We ran rVV10 on PdAlF6 (space group C2/m) (remark: without LO-TO splitting) and found that its highest Γ-point phonon frequency is 623 cm⁻¹.
We ran DFT (PBEsol) on RbTlBa2Br6 (space group No. 146) (remark: without LO-TO splitting) and found that its highest Γ-point phonon frequency is 131 cm⁻¹.
When LiCd2GaO4 (space group No. 121) is calculated with DFT (PBEsol) (remark: without LO-TO splitting), the highest Γ-point phonon frequency is 612 cm⁻¹.
We ran DFT (PBEsol) on TiGeSi2O8 (space group No. 71) (remark: without LO-TO splitting) and found that its highest Γ-point phonon frequency is 880 cm⁻¹.
We ran DFT-LDA on GeSb4Se7 (space group No. 164) (remark: without LO-TO splitting) and found that its highest Γ-point phonon frequency is 211 cm⁻¹.
We ran DFT (PBEsol) on Sr2RuGa (space group No. 160) (3 GPa) (remark: without LO-TO splitting) and found that its highest Γ-point phonon frequency is 265 cm⁻¹.
We ran SevenNet-0 (machine-learned potential) on TiTaAl2 (space group No. 65) (remark: without LO-TO splitting) and found that its highest Γ-point phonon frequency is 312 cm⁻¹.
We ran optB88-vdW on tetragonal WO3 (space group No. 129) (remark: without LO-TO splitting) and found that its highest Γ-point phonon frequency is 1001 cm⁻¹.
When Cs4Rb2PAs (space group No. 187) is calculated with PET-OMAD-S (machine-learned potential) (remark: without LO-TO splitting), the highest Γ-point phonon frequency is 123 cm⁻¹.
We ran r2SCAN meta-GGA on tetragonal HfO2 (under biaxial strain of +1.2% in the (100) plane) (remark: without LO-TO splitting) and found that its highest Γ-point phonon frequency is 675 cm⁻¹. Experiment gives unstrained HfO2 (monoclinic, P21/c) a highest zone-centre phonon of 774 cm⁻¹ (highest Raman-active mode, Raman spectroscopy).
When MgAg2SiS4 (space group No. 121) is calculated with DFT-LDA (remark: without LO-TO splitting), the highest Γ-point phonon frequency is 502 cm⁻¹.
When Ba2Mg3Al (space group No. 166) is calculated with DFT (PBEsol) (remark: without LO-TO splitting), the highest Γ-point phonon frequency is 236 cm⁻¹.
When BaSrSi (space group Pnma) is calculated with PET-OMAD-S (machine-learned potential) (remark: without LO-TO splitting), the highest Γ-point phonon frequency is 214 cm⁻¹.
When Sn4GeSi3 (space group No. 160) is calculated with GFN1-xTB (tight binding) (remark: without LO-TO splitting), the highest Γ-point phonon frequency is 364 cm⁻¹.
We ran PET-OMAD-S (machine-learned potential) on V3Cr (space group No. 225) (remark: without LO-TO splitting) and found that its highest Γ-point phonon frequency is 303 cm⁻¹.
When HfSnGe2O8 (space group I-4) is calculated with r2SCAN meta-GGA (remark: without LO-TO splitting), the highest Γ-point phonon frequency is 798 cm⁻¹.
We ran PET-MAD-S 1.6 (machine-learned potential) on BeZn4S5 (space group I-4m2) (remark: without LO-TO splitting) and found that its highest Γ-point phonon frequency is 570 cm⁻¹.
When Li2CdSiSeTe3 (space group No. 8) is calculated with r2SCAN meta-GGA (remark: without LO-TO splitting), the highest Γ-point phonon frequency is 400 cm⁻¹.
We ran HSE06 hybrid DFT on MgLa2SnO6 (space group No. 148) (remark: without LO-TO splitting) and found that its highest Γ-point phonon frequency is 690 cm⁻¹. Measurements on MgLa2SnO6 (P21/c) find a highest zone-centre phonon of 668.6 cm⁻¹ (powder, Raman).
We ran r2SCAN meta-GGA on RbK3N4F2 (space group No. 8) (remark: without LO-TO splitting) and found that its highest Γ-point phonon frequency is 1944 cm⁻¹.
We ran r2SCAN meta-GGA on CuSiAsO (space group R3m) (remark: without LO-TO splitting) and found that its highest Γ-point phonon frequency is 924 cm⁻¹.
We ran HSE06 hybrid DFT on MgCdSn2P2As2 (space group No. 1) (uniaxial [100] strain of +3%) (remark: without LO-TO splitting) and found that its highest Γ-point phonon frequency is 348 cm⁻¹.
When KLiSnS2 (space group C2/m) (at 2 GPa) is calculated with PET-MAD-S 1.6+D3(BJ) (machine-learned potential) (remark: without LO-TO splitting), the highest Γ-point phonon frequency is 490 cm⁻¹.
We ran PET-OMat-S (machine-learned potential) on YAgSn (space group No. 216) (remark: without LO-TO splitting) and found that its highest Γ-point phonon frequency is 156 cm⁻¹.